Experimentally, ZnGeP2 (I-42d) has a hole mass of 0.5 m_e (chalcopyrite).
Task: estimate the r2SCAN meta-GGA result for chalcopyrite zinc germanium diphosphide.
Answer: largest principal effective mass of holes 0.41 m₀, splitting between the top two valence bands at the VBM 0.08 eV, minimum energy separation to the next conduction band for states near the CBM 0.00 eV, smallest separation ΔE_min to the next band for near-edge hole states 0.01 eV, splitting between the spin-up and spin-down conduction band minima 0.00 eV and abs(Ev↑ − Ev↓) 0.00 eV

Task: estimate the r2SCAN+rVV10 result for tetragonal Pb2CrS2Br2 (I4/mmm, No. 139).
Answer: ΔHf -0.83 eV atom⁻¹

Task: estimate the r2SCAN meta-GGA result for tetragonal Cu2HgZrSe4 (I-42m, No. 121).
Answer: atomic volume 24.6 Å³/atom

In the lab, NaAlSiO4 (P32) shows a volume of 13.44 Å³/atom (300 K, diffraction).
Task: estimate the HSE06 hybrid DFT result for tetragonal NaAlSiO4 (I-4, No. 82).
Answer: atomic volume 13.4 Å³/atom

Task: estimate the r2SCAN meta-GGA result for tetragonal PbLa2S4 (I-42d, No. 122).
Answer: atomic volume 24.5 Å³/atom

Task: estimate the HSE06 hybrid DFT result for monoclinic SmCuS2 (P21/c, No. 14) (remark: 4f levels left out).
Answer: computed minimum direct band gap 2.10 eV

Q: What does r2SCANh give for tetragonal KNa2BP2 (I4/mmm, No. 139)?
A: The computed minimum direct band gap is 2.63 eV and the density is 1.70 g/cm3.

As measured, YB2 (P6/mmm) has a volume of 11.98 Å³/atom (diffraction).
Q: What does DFT (PBEsol) give for AlB2-type YB2 (P6/mmm)?
A: The atomic volume is 11.8 Å³/atom.

Q: What does at 0 K, r2SCAN give for Tl4BSe2SCl (Cm)?
A: The maximum rij^S is 13.04 pm/V, the n³r^S in the optimum orientation is 209.0 pm/V and the maximum clamped n³r/ε (ε along the applied field) is 9.00 pm/V.

Q: What does r2SCAN with independent particles and HSE06's gap give for Cs2CdTiSe4 (Fddd)?
A: The independent-particle electronic dielectric constant is 4.38, the Abbe coefficient is 10.8, the spread of the absorption onset energy E_onset between polarisations is 0.10 eV, the photovoltaic efficiency limit for an absorber thickness of 500 nm is 2.2 % and the α at λ = 589 nm is 0.00 per μm.

Task: estimate the r2SCAN meta-GGA result for LiCu3O2 (Ibam).
Answer: density 5.81 g/cm3 and cohesive energy 4.06 eV atom⁻¹

Task: estimate the r2SCAN meta-GGA result for orthorhombic Rb2CdTiSe4 (Fddd, No. 70).
Answer: density 4.01 g/cm3, energy above the lowest-energy combination of other phases -3 meV atom⁻¹ and cohesive energy 3.47 eV atom⁻¹

Q: What does HSE06 hybrid DFT give for cubic In2TeCl6 (Fm-3m, No. 225)?
A: The computed minimum direct band gap is 3.27 eV.

Measurements on PbI2 (P-3m1) find a band gap of 2.3 eV.
Task: estimate the DD-RSH-CAM with spin-orbit coupling result for 2H-PbI2 (P-3m1).
Answer: computed band gap 2.57 eV

Q: What does r2SCAN meta-GGA give for baddeleyite-type tantalum oxide nitride?
A: The density is 10.95 g/cm3, the energy above the lowest-energy combination of other phases is -53 meV atom⁻¹ and the cohesive energy is 7.37 eV atom⁻¹.

Q: What does HSE06 hybrid DFT give for hydrophilite (calcium dichloride)?
A: The net magnetization is 0.00 μ_B/atom.

Q: What does r2SCAN meta-GGA give for BaGaSbO (Pmn21) (no spin)?
A: The ΔHf is -1.66 eV atom⁻¹.

Q: What does r2SCAN meta-GGA give for Ca3PdGa5 (P-62m)?
A: The flat-surface solar absorptance is 36 %, the plasmonic quality factor −ε1/ε2 at 633 nm is 0.29, the R(633 nm) is 62 %, the luminous transmittance in daylight (10 nm film) is 30 %, the reflectivity difference ΔR between polarisations at λ = 633 nm is 2 points and the imaginary part of the interband dielectric function averaged over 800–2500 nm is 20.2.

Q: What does r2SCAN+rVV10 give for AcOI (P4/nmm)?
A: The ε(0) is 11.0.

Q: What does r2SCAN meta-GGA give for Ir4InSb12 (Im-3)?
A: The ΔHf is -0.34 eV atom⁻¹.

Q: What does r2SCAN+rVV10 give for Sc2Cr4InGa (R-3m)?
A: The largest principal effective mass of holes is 0.80 m₀, the splitting between the top two valence bands at the VBM is 0.00 eV, the minimum energy separation to the next conduction band for states near the CBM is 0.24 eV and the smallest separation ΔE_min to the next band for near-edge hole states is 0.00 eV.

Q: What does r2SCAN meta-GGA give for tetragonal SmMnSbO (P4/nmm, No. 129) (remark: 4f moments left out)?
A: The net magnetization is 0.00 μ_B/atom.

Task: estimate the r2SCAN meta-GGA result for monoclinic Sr3Sn2N2 (P21/m, No. 11).
Answer: ΔHf -0.71 eV atom⁻¹

Task: estimate the r2SCAN meta-GGA result for orthorhombic Sr2Rh5B4 (Fmmm, No. 69).
Answer: flat-surface solar absorptance 49 %, plasmonic quality factor −ε1/ε2 at 532 nm 0.00, R(532 nm) 45 %, luminous transmittance in daylight (10 nm film) 30 % and reflectivity difference ΔR between polarisations at λ = 532 nm 12 points

Q: What does r2SCAN, of the electrons alone, at long wavelengths give for monoclinic sodium tellurate(VI) (Na2TeO4) (P2/c, No. 13)?
A: The optical refractive index is 1.628 and the refractive index anisotropy (Δn) is 0.230.

Task: estimate the r2SCAN meta-GGA result for NaMgF3 (I4/mcm).
Answer: electronic contribution to the dielectric constant 1.89, minimum optical vibrational frequency -95 cm⁻¹ and maximum zone-center phonon frequency with LO-TO splitting 641 cm⁻¹

Task: estimate the isotropic Eliashberg theory in PBEsol result for rhombohedral Li4H (R-3m, No. 166).
Answer: Tc (isotropic Migdal–Eliashberg) 2.3 K

Task: estimate the r2SCAN meta-GGA result for rhombohedral Cs4CaF6 (R-3c, No. 167).
Answer: ε(0) 8.0

Task: estimate the a calculation of effective masses (r2SCAN on HSE06's structure, without spin-orbit coupling) result for tetragonal BePdS2 (P42/mmc, No. 131).
Answer: average effective mass of holes 0.92 m₀, smallest principal effective mass of holes 0.73 m₀, largest principal effective mass of holes 1.98 m₀, density of states effective mass of holes mdh 0.96 m₀, splitting between the top two valence bands at the VBM 0.42 eV and smallest separation ΔE_min to the next band for near-edge hole states 0.15 eV

Task: estimate the DFT (PBEsol) result for monoclinic NaCa3Cu2O6 (Cm, No. 8).
Answer: density 4.20 g/cm3 and electronic DOS g(EF) 0.10 per eV per atom

Task: estimate the r2SCAN+rVV10 result for hexagonal Y3H2 (P63/mmc, No. 194).
Answer: net magnetization 0.00 μ_B/atom

Task: estimate the r2SCAN meta-GGA result for Sr(BF4)(HF2) (P2).
Answer: density 3.17 g/cm3, energy above the lowest-energy combination of other phases 52 meV atom⁻¹ and cohesive energy 4.90 eV atom⁻¹